First-principles data

compound & symmetry & case & functional & remark & calculated VBM–CBM gap [eV] & measured \\
\hline
manganese(II) pyroarsenate (Mn$_2$As$_2$O$_7$) & C2/m, No. 12 & - & r2SCAN & not the ground state & 1.12 & - \\
Re$_2$STe$_3$ & P$\bar{1}$, No. 2 & freestanding sheet, 2 layers thick & rVV10 & - & 0.73 & - \\
YSc2InN4 & C2/m & - & WC & - & 0.88 & - \\
MnCo3Al2 & P4/mmm & - & PBEsol+DMFT & - & 0.00 & - \\
dititanium nitride (Ti$_2$N) & P$\bar{3}$1m, No. 162 & (11$\bar{2}$0) surface, slab thickness = 10.2 Å & HISS & - & 0.00 & - \\
Ag$_4$Cd$_2$SnPbTe$_8$ & Amm2, No. 38 & - & PBEsol & - & 0.00 & - \\
cubic potassium cesium antimonide & - & - & HSE06 & - & 1.53 & band gap 1.0 eV \\
VWGe$_4$ (110) & C2/m, No. 12 & slab thickness = 6.1 Å & PBEsol & - & 0.00 & - \\
TaRh (100) & Pmma, No. 51 & slab thickness = 13.6 Å & r2SCAN+rVV10 & - & 0.00 & bulk TaRh (phase not stated): band gap 0 eV (a metal, no gap) \\
BaZn$_2$Sb$_2$ & - & thin (100)-oriented layer, thickness: approx. 13 Å, indexing: ordered cell & HSE06 & - & 0.00 & - \\
Zr2Ti2CrN5 & I4/mmm & (110) surface, 8.7 Å film & BLYP & - & 0.00 & - \\
ScInN$_2$ (010) & Pmc2$_1$, No. 26 & slab thickness = 6.1 Å & PBEsol & - & 1.25 & - \\
In$_2$GaAl$_2$As$_5$ & C2/m, No. 12 & - & r2SCAN & - & 0.00 & - \\
TaWN & P4/nmm, No. 129 & - & HSE06 & - & 0.00 & - \\
Be$_3$HgS$_4$ & P$\bar{4}$3m, No. 215 & - & HSE06 & - & 3.44 & - \\
cesium nonachlorodibismuthate (Cs$_3$Bi$_2$Cl$_9$) & P321, No. 150 & - & N12-SX & - & 4.00 & Cs3Bi2Cl9 (Pnma): optical gap 3.28 eV (spectroscopic ellipsometry) \\
HfPdSb & P$\bar{6}$2m, No. 189 & - & HSE06 & - & 0.00 & - \\
O1-nickel dioxide & - & - & PBEsol+DMFT & - & 0.94 & - \\
CaPbSn2S4 & Imma & - & r2SCAN & - & 0.28 & - \\
Ir2In3 & P-3m1 & (0001) surface, 22.0 Å film & LDA & - & 0.00 & - \\
Ti$_2$Ru$_3$Ga (101) & P4/mmm, No. 123 & slab thickness = 11.5 Å & HSE12s & - & 0.00 & - \\
Na$_3$Ba$_3$AsSb$_2$ & P$\bar{6}$2m, No. 189 & - & DD-r2SCANH & - & 1.51 & - \\
CoNi$_2$Zn (10$\bar{1}$0) & R$\bar{3}$m, No. 166 & slab thickness = 3.6 Å & HSE06 & - & 0.00 & - \\
NbAs2 & C2/m & (110) surface, 9.3 Å film & WC & - & 0.00 & bulk NbAs2 (C2/m): band gap 0 eV (a metal, no gap) \\
Rb$_2$NiCl$_5$ (100) & I4mm, No. 107 & slab thickness = 7.0 Å & HSE06 & - & 1.95 & - \\
YMnGe & - & thin (001)-oriented layer, thickness: approx. 14 Å, indexing: ordered cell & HISS & - & 0.00 & - \\
lead(IV) oxide (PbO$_2$) & Pnnm, No. 58 & (010) surface, slab thickness = 12.5 Å & HSEsol+SOC & - & 0.88 & bulk PbO2 (β, P42/mnm): optical gap 1.7 eV \\
MgCd$_2$HgTe$_4$ & - & thin (11$\bar{2}$0)-oriented layer, thickness ≈ 9 Å, Se substituted for the outermost Te & HSEsol & - & 1.82 & - \\
Ge$_2$Si$_3$C$_3$ & Pm, No. 6 & - & HSE06 & - & 0.00 & - \\
Y$_3$ScIn$_4$ (110) & P4/mmm, No. 123 & slab thickness = 5.1 Å & HSE06 & - & 0.00 & - \\
Ba$_5$P$_4$ & Cmce, No. 64 & - & PBEsol & - & 0.82 & - \\
MgNiO$_3$ (0001) & R$\bar{3}$, No. 148 & slab thickness = 18.0 Å & HISS & doubtful: the cell may not be fully relaxed & 3.31 & - \\